La$_2$Mg$_4$FeCu intermetallic [Amm2] by r2SCAN meta-GGA => calculated VBM–CBM gap 0.00 eV
MoCrLaCaO$_6$ [Pc] by HSE06 hybrid DFT => calculated VBM–CBM gap 1.57 eV
Ca3Zn6Ga5 [Pmmn] by r2SCAN meta-GGA => calculated VBM–CBM gap 0.00 eV
BaYAgF6 [P-31c] by HSE06 hybrid DFT => calculated VBM–CBM gap 5.16 eV
NpRbCl$_2$F$_6$ [Immm] by HSE06 hybrid DFT => calculated VBM–CBM gap 3.53 eV
TlCoSbF6 [P3] by r2SCAN+U => calculated VBM–CBM gap 3.76 eV
NaCl$_3$ (sodium chloride) [Pm$\bar{3}$n] by HSE06 hybrid DFT => calculated VBM–CBM gap 0.00 eV
Ag$_2$ZnC$_2$O$_6$ [R$\bar{3}$] by HSE06 hybrid DFT => calculated VBM–CBM gap 3.13 eV
Y$_3$LiGeS$_7$ [P6$_3$] by HSE06 hybrid DFT => calculated VBM–CBM gap 3.12 eV
BaAl$_2$Br$_8$ (barium aluminum bromide) [P2/c] by r2SCAN+rVV10 => calculated VBM–CBM gap 4.85 eV
Ba$_2$NF [R$\bar{3}$m] by HSE06 hybrid DFT => calculated VBM–CBM gap 1.91 eV
Fe3Rh4Al [Pmmm] by r2SCAN meta-GGA => calculated VBM–CBM gap 0.00 eV
TaTe4 [P4/mcc] by HSE06 hybrid DFT => calculated VBM–CBM gap 0.00 eV [experiment: band gap 0 eV (metallic, no gap)]
YPtP (yttrium platinum phosphide) [P$\bar{6}$m2] by HSE06 hybrid DFT => calculated VBM–CBM gap 0.00 eV
CsErZnTe$_3$ (cesium erbium zinc telluride) [Cmcm] by HSE06 hybrid DFT (remark: 4f levels left out) => calculated VBM–CBM gap 2.08 eV [experiment: band gap 2.12 eV (approximate value)]
Li$_2$CdZrSe$_4$ (lithium cadmium zirconium selenide) [P2/m] by HSE06 hybrid DFT => calculated VBM–CBM gap 1.12 eV